Calculated properties

Formula	Space group	Case	Method	Result	measured
Ni₃MgO₆	Cmmm, No. 65	-	DFT-HSE06	calculated band gap 1.1 eV	-
PdCa	Cmcm, No. 63	-	DFT-PBEsol	bulk modulus 54 GPa	-
titanium(IV) carbide	P6₃/mmc, No. 194	-	DFT-r2SCAN	formation energy -0.7 eV per atom	TiC (cubic face-centered, Fm-3m): formation enthalpy -43.9 kcal/mol
AgGaO2	Pna21	-	Boltzmann equation in r2SCAN	share of the lattice thermal conductivity that is tunnelling between modes at 300 K by the Boltzmann equation in r2SCAN 37.54 %; ratio of the best direction's lattice thermal conductivity to the worst's at 300 K by the Boltzmann equation in r2SCAN 1.38; lattice thermal conductivity in its worst direction at 300 K by the Boltzmann equation in r2SCAN 0.75 W/(m K); mean width of the phonons, as a share of their frequency, at 300 K by the Boltzmann equation in r2SCAN 6.76 %; mean lattice thermal conductivity at 300 K by the Boltzmann equation in r2SCAN 0.89 W/(m K)	-
AcAl2N3	Cmc21	-	DFT-r2SCAN	shear modulus 77 GPa; Young's modulus 197 GPa	-
AgRhS2	R-3m	-	DFT-HSE06	calculated least direct gap 2.20 eV; density 5.90 g/cm³	-
alpha-chromium sesquioxide	-	-	DFT-r2SCAN	largest atomic moment 2.35 μB; magnetisation 0.00 T; lead of parallel spins over the best other order -72 meV per magnetic atom	ordered moment 2.48 μB (for Cr, spherical neutron polarimetry)
digallium pentatelluride	C2/m, No. 12	temperature: 300	r2SCAN+rVV10	lattice thermal conductivity along c at 300 K by the Boltzmann equation in r2SCAN 1.18 W/(m K)	-
Nb₂NaCS₂	P6₃/mmc, No. 194	spin-orbit: if heavy	anisotropic Eliashberg theory in r2SCAN	superconducting temperature by anisotropic Eliashberg theory in r2SCAN, with any correction for spin-orbit coupling 2.9 K	-
Hf₆O	P3̄1c, No. 163	-	DFT-r2SCAN	formation energy -0.9 eV per atom	-
AlAg₄Ba	P6̄m2, No. 187	-	DFT-r2SCAN	shear modulus 20 GPa; Young's modulus 55 GPa	-
SnPd₅Te₂	I4/mmm, No. 139	-	r2SCAN+rVV10	shear modulus 37 GPa; Young's modulus 91 GPa	-
aluminium antimonate	P4̄2₁m, No. 113	gap: G0W0, wavelength: 589, thickness: 500	an independent-particle absorption spectrum (r2SCAN, shifted to G0W0's gap)	calculated height of the onset of absorption above the band gap 2.16 eV; refractive index at 589 nm 1.86; birefringence at 589 nm 0.077	-
Mn₂BaTe₅	P4/nmm, No. 129	-	r2SCAN+rVV10	bulk modulus 24 GPa	-
hexagonal tungsten mononitride	P6̄m2, No. 187	ISPIN = 1	DFT-r2SCAN	formation energy -0.2 eV per atom	WN (δ, WC-type, P-6m2): formation enthalpy -24.5 kJ/mol (298 K)
IrRhTaYSb₂	I2₁2₁2₁, No. 24	-	DFT-r2SCAN	net magnetic moment 0.0 μB per atom	-